First-principles data

Formula	Symmetry	Case	experiment	Theory	V/N [Å³ per atom]
NaKNiF4	I4mm	-1.2% biaxial strain in the (001) plane	-	MACE-MPA-0 (machine-learned potential)	14.6
KNbO3	No. 99	-	volume = 12.98 Å³/atom (diffraction)	GGA-PBEsol	12.8
Ta2NbMoC3	R3m	at 10 GPa	-	MACE-MPA-0 (machine-learned potential)	11.7
HfGeSi2O8	No. 25	-	-	r²SCAN+rVV10	10.3
Ag5CuSn2	No. 11	under uniaxial strain of -1.2% in the [001] direction	-	PET-OMat-S (machine-learned potential)	18.6
Ba5P4	No. 62	under uniaxial strain of -0.8% in the [001] direction	unstrained Ba5P4 (Pnma): volume = 32.10 Å³/atom (diffraction)	GGA-PBEsol	31.5
antifluorite K2PtCl6	No. 225	-	volume = 25.18 Å³/atom (98 K, diffraction)	rev-vdW-DF2	25.6
MgCdHF3	No. 63	-	-	GGA-PBEsol	12.5